1. CuBiSeTe (R-3m), 2D sheet, 2 layers: HSE06+D3 calculated lowest direct band-gap energy E_dir 0.987 eV
2. LiLa2NbO6 (P21/c), (010) surface, 5.8 Å film: HISS calculated lowest direct band-gap energy E_dir 5.341 eV
3. WMoS2Te2 (P2/m), 2D sheet, 1 layer: HISS calculated lowest direct band-gap energy E_dir 2.053 eV
4. BeZnTe2(010) surface (Pna2_1), 12.4 Å film: HSE06 calculated lowest direct band-gap energy E_dir 3.164 eV
5. potassium trichloride (KCl3) (P-1), (001) facet, 15.2 Å film: LDA calculated lowest direct band-gap energy E_dir 2.257 eV
6. SrTcO3, (110) film, about 10 Å thick (on the ordered crystal's own axes), with Se for the outermost O: r²SCAN calculated lowest direct band-gap energy E_dir 0.642 eV
7. CsGeTaS5 (P-1), (100) surface, 13.2 Å film: HSE12 calculated lowest direct band-gap energy E_dir 2.536 eV
8. Cd2OS(010) surface (Cm), 9.7 Å film: r²SCAN calculated lowest direct band-gap energy E_dir 1.254 eV
9. Cd3SSeTe(010) surface (Cc), 7.5 Å film: HSE06 calculated lowest direct band-gap energy E_dir 2.202 eV
10. Li2Nb2Se3S (P3m1), (11-20) surface, 5.2 Å film: HSE06 calculated lowest direct band-gap energy E_dir 0.701 eV
11. TeAsI (P2_1/m): PBEsol+D3(BJ) calculated lowest direct band-gap energy E_dir 0.908 eV
12. Cs2Y2S3Te(11-20) surface (P3m1), 4.1 Å film: HISS+SOC calculated lowest direct band-gap energy E_dir 3.440 eV
13. NaGeP (P6_3mc): BEEF-vdW calculated lowest direct band-gap energy E_dir 1.466 eV
14. Sr2CdSb2 (Cmc21), (100) surface, 9.5 Å film: HSE06 calculated lowest direct band-gap energy E_dir 1.047 eV
15. Ga2SeS (R3m): LDA calculated lowest direct band-gap energy E_dir 1.082 eV
16. NaGaSi(11-20) surface (P6_3/mmc), 4.1 Å film: HISS calculated lowest direct band-gap energy E_dir 1.175 eV
17. K2CdGeO4 (I-4), (100) surface, 11.8 Å film: HSE06 calculated lowest direct band-gap energy E_dir 3.683 eV
18. Li2PdI6 (P-31m): rev-vdW-DF2 calculated lowest direct band-gap energy E_dir 0.849 eV
19. CdZn2STe2(100) surface (Imm2), 12.6 Å film: r²SCAN calculated lowest direct band-gap energy E_dir 1.792 eV
20. CdZnS2(110) surface (I-42d), 7.9 Å film: HSE06 calculated lowest direct band-gap energy E_dir 3.054 eV
21. InGaN2 (Pmc2_1): HSE12 calculated lowest direct band-gap energy E_dir 2.012 eV [measured: In0.5Ga0.5N (alloy, wurtzite, P63mc): band gap 1.75 eV (film, 295 K, optical absorption)]
22. CaSn2S5(010) surface (P-1), 12.8 Å film: HSE06 calculated lowest direct band-gap energy E_dir 1.840 eV
23. LiAg3Cl4(100) surface (I-42m), 5.8 Å film: HISS+SOC calculated lowest direct band-gap energy E_dir 4.562 eV
24. BeTl2GeTe4 (I-42m): PBEsol (remark: doubtful: the gap is so narrow that the bands may be crossed or inverted) calculated lowest direct band-gap energy E_dir 0.123 eV
25. NaHClBr (Cm), (010) surface, 8.8 Å film: PBEsol+D3(BJ) calculated lowest direct band-gap energy E_dir 4.527 eV
26. LuTlS2(11-20) surface (R-3m), 5.8 Å film: HSE06 calculated lowest direct band-gap energy E_dir 1.980 eV
27. CaCu2GeSe4(100) surface (I-42m), 9.1 Å film: HSE12s calculated lowest direct band-gap energy E_dir 1.941 eV
28. phosphorus (P) (P-3m1), 2D sheet, 3 layers: HSEsol calculated lowest direct band-gap energy E_dir 2.295 eV [measured: P (black phosphorus (phosphorene), Cmce): band gap 2.0 eV (monolayer, direct, approximate)]
29. SrAuP, (100)-cut slab, about 8 Å thick (on the ordered crystal's own axes), with Ag for the outermost Au: HSE12+SOC (remark: doubtful: the gap is so narrow that the bands may be crossed or inverted) calculated lowest direct band-gap energy E_dir 0.124 eV
30. InAl2N3(100) surface (Imm2), 9.6 Å film: HISS calculated lowest direct band-gap energy E_dir 3.444 eV
31. In4P3As, (11-20)-cut slab, about 10 Å thick ({110} on the underlying cubic axes), with N for the outermost As: HSE06 calculated lowest direct band-gap energy E_dir 1.474 eV
32. Cs2Cu2SSe(010) surface (Amm2), 5.4 Å film: HSE06 calculated lowest direct band-gap energy E_dir 2.249 eV